DFT results

| formula | symmetry | case | theory | result | lab value |
|---|---|---|---|---|---|
| BaAs | P4$_1$2$_1$2 | - | GGA-PBE | calculated E$_g$^dir 0.97 eV | - |
| Mo$_2$Fe$_5$Na$_3$O$_{10}$ | P$\bar{1}$ | - | r²SCAN+U | D$_{calc}$ 5.40 g/cm^3; signed distance to the hull of all other phases (positive above) 39 meV per atom | - |
| MgCeF$_6$ | Fm$\bar{3}$m | - | GGA-PBEsol | average volume per atom 18 Å^3/atom | - |
| TlLi$_3$I$_4$ | I$\bar{4}$2m | - | HSEsol | average volume per atom 33 Å^3/atom | - |
| 2H-tantalum(IV) selenide | P6$_3$/mmc | - | rev-vdW-DF2 | average volume per atom 22 Å^3/atom | volume 21.58 Å³/atom (diffraction) |
| Hg$_3$TeI$_4$ | R3m | - | GGA-PBE | magnetic moment per atom 0.0 μB/atom | - |
| AlTaTiC | P$\bar{3}$m1 | - | r²SCAN | B$_0$ 176 GPa | - |
| AgCsH$_2$ | Immm | - | r²SCAN | average volume per atom 23 Å^3/atom | - |
| CuBiF$_6$ | P2$_1$/c | - | r²SCAN | D$_{calc}$ 5.28 g/cm^3; E$_{coh}$ 3.53 eV/atom | - |
| RbNi2S2 | I4/mmm | - | r²SCAN | E$_{form}$ -0.7 eV/atom | - |
| Sn$_2$InNaSb$_4$ | I$\bar{4}$2m | - | r²SCAN | average volume per atom 37 Å^3/atom | - |
| VLi$_2$O$_3$Cl | P2$_1$/m | - | r²SCAN+rVV10 | E$_{form}$ -2.4 eV/atom | - |
| V$_2$Nb$_2$O$_7$F$_5$ | P1 | - | r²SCAN+rVV10 | calculated band gap E$_g$ 0.9 eV | - |
| AlNaSe$_2$ | I$\bar{4}$ | no spin | r²SCAN+rVV10 | E$_{form}$ -1.1 eV/atom | - |
| Ga$_6$MnSc$_2$ | Fm$\bar{3}$m | - | r²SCAN | largest atom-resolved magnetic moment 2.69 μB; μ$_{0M}$ 0.18 T; absolute spin polarisation at the Fermi level 3 %; energy by which FM order is favored over the best competing order 95 meV per magnetic atom | - |
| LiLuMgWO6 | R3 | - | r²SCAN | D$_{calc}$ 7.14 g/cm^3; signed distance to the hull of all other phases (positive above) 43 meV per atom; E$_{coh}$ 6.14 eV/atom | - |
| InTaS3I | P21 | - | r²SCAN+rVV10 | average volume per atom 27 Å^3/atom | - |
| Ni$_6$Co$_{11}$Y$_2$ | R$\bar{3}$m | double counting: fixed, kelvin: 600 | PBEsol+DMFT at 600 K with a fixed double counting, paramagnetic | charge gap of the paramagnetic DMFT solution 0.0 eV; mass renormalisation factor within DMFT 2.2; DMFT Sommerfeld coefficient per mole of formula units 317.5 mJ/(mol K²); largest long-lived local moment of the paramagnet along a single axis from dynamical mean-field theory 1.0 μB; largest equal-time local moment along one axis in DMFT 1.65 μB | - |
| ordered Rb$_{0.5}$Li$_{0.5}$SbO$_3$ | P$\bar{1}$ | - | r²SCAN+rVV10 | E$_{form}$ -1.8 eV/atom | - |
| HfSeS | R-3m | - | r²SCAN, of the electrons alone | refr. index 2.784; birefringence 1.066 | - |
| AuCuI$_2$ | P$\bar{4}$2m | - | r²SCAN+rVV10 | magnetic moment per atom 0.0 μB/atom | - |
| La4Hf3O12 | R-3 | - | GGA-PBE | average volume per atom 14 Å^3/atom | - |
| SrIF | P4/nmm | - | PBE0 | magnetic moment per atom 0.0 μB/atom | - |
| GaBaGe | P6$_3$/mmc | - | r²SCAN | magnetic moment per atom 0.0 μB/atom | - |